* chalcopyrite AgGaS₂ (I-42d, tetragonal): GGA-PBEsol shear modulus (Hill average) 21.88 GPa, Young's modulus (Hill average) 59.65 GPa, elastic constant C11 94.02 GPa, elastic constant C12 65.08 GPa, elastic constant C13 62.62 GPa; vs experiment: shear modulus 19 GPa, Young's modulus 52 GPa, C11 87.9 GPa (tetragonal, single crystal, 298 K), C12 58.4 GPa (chalcopyrite, Brillouin scattering), C13 59.6 GPa (average of published measurements)
* zinc-blende CdSe (F-43m, cubic): SevenNet-l3i5 (machine-learned potential) shear modulus (Hill average) 13.74 GPa, Young's modulus (Hill average) 37.39 GPa, elastic constant C11 55.41 GPa, elastic constant C12 39.18 GPa, elastic constant C44 19.56 GPa; vs experiment: CdSe (F-43m): Young's modulus 53 GPa (film, on GaSb (211)B substrate, nanoindentation); CdSe (P63mc): shear modulus 15 GPa (polycrystal, 298 K)
* SnTiO₂S₂ (Cmmm, orthorhombic): MACE-MPA-0 (machine-learned potential) shear modulus (Hill average) 46.99 GPa, Young's modulus (Hill average) 118.9 GPa
* Cr (Im-3m, cubic): PET-OMAD-S (machine-learned potential) shear modulus (Hill average) 92.89 GPa, Young's modulus (Hill average) 247.6 GPa, elastic constant C11 429.6 GPa, elastic constant C12 155.4 GPa, elastic constant C44 71.24 GPa, Poisson's ratio (Hill average) 0.333; vs experiment: shear modulus 115 GPa (bcc, polycrystal), Young's modulus 268 GPa, C11 346 GPa (single crystal), C12 67.8 GPa (bcc, single crystal, 298 K, adiabatic), C44 101 GPa (bcc, single crystal, 298 K), Poisson's ratio 0.21 (polycrystal, 295 K)
* CoPtNi₂ (C2/m, monoclinic): MACE-MPA-0 (machine-learned potential) shear modulus (Hill average) 99.04 GPa, Young's modulus (Hill average) 257.9 GPa, Poisson's ratio (Hill average) 0.302, longitudinal speed of sound in a polycrystal 5.282 km/s, transverse speed of sound in a polycrystal 2.813 km/s, elastic Debye temperature 405.2 K
* wurtzite GaP (P63mc): GGA-PBEsol shear modulus (Hill average) 52.54 GPa, Young's modulus (Hill average) 130.6 GPa, elastic constant C11 161.8 GPa, elastic constant C12 53.49 GPa, elastic constant C13 35.56 GPa; vs experiment: GaP (F-43m): shear modulus 56.5 GPa, Young's modulus 142 GPa
* Pt2ZnAg (P4/mmm): MACE-MPA-0 (machine-learned potential) shear modulus (Hill average) 54.99 GPa, Young's modulus (Hill average) 147.3 GPa, elastic constant C11 204.7 GPa, elastic constant C12 130.9 GPa, elastic constant C13 129.3 GPa, elastic constant C33 188.7 GPa
* Al₈BGe₅ (R-3m, rhombohedral): PET-OMat-S (machine-learned potential) shear modulus (Hill average) 14.66 GPa, Young's modulus (Hill average) 40.71 GPa, elastic constant C11 83.29 GPa, elastic constant C12 53.37 GPa, elastic constant C13 42.42 GPa, elastic constant C33 105.9 GPa
* BiNiO3 (R3c): SevenNet-l3i5 (machine-learned potential) (remark: doubtful: it relaxed to a cell whose proportions differ from the given one's by over 8%) shear modulus (Hill average) 48.45 GPa, Young's modulus (Hill average) 126.6 GPa, elastic constant C11 198.6 GPa, elastic constant C12 102.1 GPa, elastic constant C13 77.85 GPa, elastic constant C33 118.9 GPa
* ZnO (F-43m, cubic): SevenNet-0 (machine-learned potential) shear modulus (Hill average) 35.83 GPa, Young's modulus (Hill average) 98.41 GPa, elastic constant C11 150.9 GPa, elastic constant C12 118.7 GPa, elastic constant C44 60.72 GPa; vs experiment: ZnO (P63mc): shear modulus 44.3 GPa, Young's modulus 123.6 GPa (single crystal, 298 K)
* B₆N₅P (Cm, monoclinic): GFN1-xTB (tight binding) shear modulus (Hill average) 271.5 GPa, Young's modulus (Hill average) 633.5 GPa, Poisson's ratio (Hill average) 0.167, Vickers hardness (empirical estimate) 41.00 GPa, longitudinal speed of sound in a polycrystal 14.27 km/s
* Ga₄Te₂SeS (P3m1, trigonal): PBE+D3(BJ) shear modulus (Hill average) 17.79 GPa, Young's modulus (Hill average) 44.62 GPa, elastic constant C11 81.91 GPa, elastic constant C12 21.24 GPa, elastic constant C13 14.32 GPa
* CaSnZn2O4 (C2/m): SevenNet-l3i5 (machine-learned potential) shear modulus (Hill average) 24.77 GPa, Young's modulus (Hill average) 67.53 GPa
* MgCdCu4O6 (Cm): CHGNet 0.3.0 (machine-learned potential) shear modulus (Hill average) 8.19 GPa, Young's modulus (Hill average) 24.00 GPa, Poisson's ratio (Hill average) 0.465, longitudinal speed of sound in a polycrystal 4.840 km/s, transverse speed of sound in a polycrystal 1.234 km/s, elastic Debye temperature 180.6 K
* ScInN2 (C2/m): PET-MAD-S 1.6 (machine-learned potential) shear modulus (Hill average) 118.5 GPa, Young's modulus (Hill average) 295.2 GPa
* Cd₆SeTe₅ (P2/m, monoclinic): PET-OMAD-S (machine-learned potential) shear modulus (Hill average) 22.85 GPa, Young's modulus (Hill average) 60.20 GPa, Poisson's ratio (Hill average) 0.317, longitudinal speed of sound in a polycrystal 3.410 km/s, transverse speed of sound in a polycrystal 1.764 km/s, elastic Debye temperature 197.9 K
* TaNbTe₈ (P422, tetragonal): GGA-PBEsol shear modulus (Hill average) 23.11 GPa, Young's modulus (Hill average) 57.88 GPa, elastic constant C11 83.07 GPa, elastic constant C12 19.06 GPa, elastic constant C13 11.98 GPa, elastic constant C33 98.40 GPa
* FeAl (Pm-3m, cubic): PET-OMat-S (machine-learned potential) shear modulus (Hill average) 78.03 GPa, Young's modulus (Hill average) 202.4 GPa, elastic constant C11 213.7 GPa, elastic constant C12 142.5 GPa, elastic constant C44 131.0 GPa; vs experiment: Young's modulus 263 GPa (ordered bcc)
* Na₂TaNbO₆ (P4/mmm, tetragonal): SevenNet-0 (machine-learned potential) shear modulus (Hill average) 97.06 GPa, Young's modulus (Hill average) 248.2 GPa, elastic constant C11 404.5 GPa, elastic constant C12 78.38 GPa, elastic constant C13 77.76 GPa, elastic constant C33 405.5 GPa
* GaAlP2 (R3m), on the lattice of GaAlAs2: PET-OMat-S (machine-learned potential) shear modulus (Hill average) 43.00 GPa, Young's modulus (Hill average) 96.45 GPa, elastic constant C11 104.5 GPa, elastic constant C12 15.03 GPa, elastic constant C13 8.41 GPa, elastic constant C33 109.5 GPa
* Hf₂Zr₅N₇ (C2/m, monoclinic): PET-OMat-S (machine-learned potential) shear modulus (Hill average) 130.7 GPa, Young's modulus (Hill average) 331.9 GPa, Poisson's ratio (Hill average) 0.269, longitudinal speed of sound in a polycrystal 6.782 km/s, transverse speed of sound in a polycrystal 3.810 km/s, elastic Debye temperature 551.3 K
* Pd (Fm-3m): GFN1-xTB (tight binding) shear modulus (Hill average) 8.47 GPa, Young's modulus (Hill average) 24.93 GPa, elastic constant C11 151.0 GPa, elastic constant C12 148.4 GPa, elastic constant C44 22.52 GPa, Poisson's ratio (Hill average) 0.472; vs experiment: shear modulus 43 GPa (polycrystal), Young's modulus 124 GPa (in tension), C11 227 GPa (cubic, single crystal, 298 K, adiabatic), C12 176 GPa (single crystal, 300 K), C44 71.7 GPa (fcc, 298 K), Poisson's ratio 0.39 (296 K, annealed)
* BAs (P6₃/mmc, hexagonal): GFN1-xTB (tight binding) shear modulus (Hill average) 40.20 GPa, Young's modulus (Hill average) 102.3 GPa, elastic constant C11 402.2 GPa, elastic constant C12 156.6 GPa, elastic constant C13 0.21 GPa, elastic constant C33 24.68 GPa; vs experiment: BAs (cubic, F-43m): Young's modulus 388 GPa (single crystal); BAs (zincblende, F-43m): shear modulus 128 GPa (single crystal, averaged)
* Mn₂CoPd (P4/mmm, tetragonal): SevenNet-l3i5 (machine-learned potential) shear modulus (Hill average) 61.68 GPa, Young's modulus (Hill average) 164.3 GPa, elastic constant C11 229.8 GPa, elastic constant C12 117.4 GPa, elastic constant C13 144.5 GPa, elastic constant C33 198.6 GPa